{"compound": "tetragonal BaAl2HfO6", "space_group": "P4/mmm, no. 123", "method": "PBEsol", "V/N [Å3/atom]": 10}
{"compound": "Ta2WMo2", "space_group": "C2/m", "system": "+0.5% biaxial strain in the (001) plane", "method": "PBEsol", "V/N [Å3/atom]": 16}
{"compound": "HfTiOs2As2", "space_group": "Amm2", "method": "PET-OMat-S (machine-learned potential)", "V/N [Å3/atom]": 16}
{"compound": "zinc-blende aluminum nitride", "system": "+1.6% (001) biaxial strain", "method": "PBE", "V/N [Å3/atom]": 11, "measured": "unstrained AlN (P63mc): volume = 10.43 Å³/atom (diffraction)"}
{"compound": "monoclinic MoSeTe", "space_group": "Pm, no. 6", "method": "PBE+D3(BJ)", "V/N [Å3/atom]": 22}
{"compound": "trigonal ordered ZnS0.5Se0.5", "space_group": "P3m1, no. 156", "system": "+1% (0001) biaxial strain", "method": "r2SCAN", "V/N [Å3/atom]": 21}
{"compound": "monoclinic ordered W0.25Mo0.75S2", "space_group": "Cm, no. 8", "system": "uniaxially strained by +1.5% along [001]", "method": "PET-OMat-S+D3(BJ) (machine-learned potential)", "V/N [Å3/atom]": 18}
{"compound": "tetragonal Ba2Mn2Sb3Bi", "space_group": "I4mm, no. 107", "system": "-1.5% (001) biaxial strain", "method": "PBE", "V/N [Å3/atom]": 31}
{"compound": "trigonal CdSnP2 (cadmium tin phosphide)", "space_group": "P3m1, no. 156", "system": "uniaxially strained by +1% along [11-20]", "method": "PBEsol", "V/N [Å3/atom]": 25}
{"compound": "orthorhombic CuIn5S4Se4", "space_group": "Cmm2, no. 35", "system": "uniaxially strained by -4.5% along [010]", "method": "PBE", "V/N [Å3/atom]": 27}
{"compound": "Heusler Co2MnGa", "space_group": "Fm-3m", "method": "PBEsol", "V/N [Å3/atom]": 11}
{"compound": "rutile-type zirconia", "space_group": "P4_2/mnm, no. 136", "method": "rigid-ion Morse (force field)", "V/N [Å3/atom]": 13, "measured": "ZrO2 (P21/c): volume = 11.70 Å³/atom (diffraction)"}
{"compound": "monoclinic ordered Ge1.5Si1.5N4", "space_group": "Pm, no. 6", "system": "uniaxially strained by -1.5% along [100]", "method": "PBE", "V/N [Å3/atom]": 12}
{"compound": "monoclinic Cd2Ti2P3Cl3", "space_group": "C2/m, no. 12", "method": "SevenNet-0+D3(BJ) (machine-learned potential)", "V/N [Å3/atom]": 19}
{"compound": "tetragonal ZnGeSi2N4", "space_group": "I-4, no. 82", "method": "PBEsol", "V/N [Å3/atom]": 11}
{"compound": "CuPt-ordered InGaSb2", "space_group": "R3m", "system": "-1% biaxial strain in the (0001) plane", "method": "LDA", "V/N [Å3/atom]": 30}
{"compound": "rhombohedral BaAl2ZrO6", "space_group": "R32, no. 155", "system": "at 6 GPa", "method": "MACE-MPA-0 (machine-learned potential)", "V/N [Å3/atom]": 11}
{"compound": "ScBaPI2", "space_group": "P-6m2", "system": "at 6 GPa", "method": "r²SCAN+rVV10", "V/N [Å3/atom]": 34}
{"compound": "Ba3BPO3", "space_group": "P63/mmc", "system": "+1% biaxial strain in the (0001) plane", "method": "r2SCAN", "V/N [Å3/atom]": 23, "measured": "unstrained Ba3BPO3 (P63/mmc): volume = 22.13 Å³/atom (diffraction)"}
{"compound": "trigonal ordered Mg0.5Zn0.5Se", "space_group": "P3m1, no. 156", "system": "uniaxially strained by +1.5% along [0001]", "method": "PBEsol+D3", "V/N [Å3/atom]": 24}
{"compound": "cubic lead zirconate", "space_group": "Pm-3m, no. 221", "system": "at 2 GPa", "method": "PET-OMat-S (machine-learned potential)", "V/N [Å3/atom]": 14, "measured": "PbZrO3 (Pbam) at ambient pressure: volume = 14.25 Å³/atom (300 K, diffraction)"}
{"compound": "monoclinic Ga2AlAs3", "space_group": "Cm, no. 8", "system": "Cm atomic arrangement with 44% mixed pairs", "method": "GFN1-xTB (tight binding)", "V/N [Å3/atom]": 23}
{"compound": "monoclinic Pb3Se2Te", "space_group": "C2/m, no. 12", "system": "-1% (001) biaxial strain", "method": "PET-OMat-S (machine-learned potential)", "V/N [Å3/atom]": 31}
{"compound": "rhombohedral GaAl6N7", "space_group": "R3m, no. 160", "system": "at 5 GPa", "method": "SevenNet-l3i5+D3(BJ) (machine-learned potential)", "V/N [Å3/atom]": 10}